{"compound": "BaPb7Zr4Ti4O24", "space_group": "Fmm2", "method": "r²SCANh", "magnetic moment [μB/atom]": 0.0}
{"compound": "yttrium iridium telluride (Y4IrTe3)", "space_group": "Cmmm", "method": "r²SCAN+rVV10, with faces that a learned potential relaxed and DFT didn't", "formation energy of a 5 nm particle, from slabs that a learned potential relaxed and DFT didn't [eV per atom]": -1.216}
{"compound": "BaPd3Ag2", "space_group": "P6/mmm", "system": "(21-30) surface", "method": "r²SCAN", "remark": "perhaps lowered by a distortion", "surface energy [J/m2]": 1.1}
{"compound": "gadolinium indium aluminum oxide (Gd11InAl20O48)", "space_group": "F222", "method": "r²SCAN", "bulk modulus [GPa]": 184}
{"compound": "lanthanum yttrium oxide (LaY3O6)", "space_group": "Ia-3", "method": "GGA-PBEsol", "density [g/cm³]": 5.40, "energy above competing phases [meV/atom]": 24}
{"compound": "intermetallic Sc3Ru4Al", "space_group": "Im-3m", "method": "r²SCAN", "formation energy [eV/atom]": -0.6}
{"compound": "intermetallic Ti2Ni", "space_group": "Fd-3m", "method": "DFT-LDA", "volume [Å³/atom]": 14, "measured": "volume = 15.11 Å³/atom (diffraction)"}
{"compound": "Ce2Si2O7", "space_group": "P21/c", "method": "r²SCAN", "formation energy [eV/atom]": -3.4}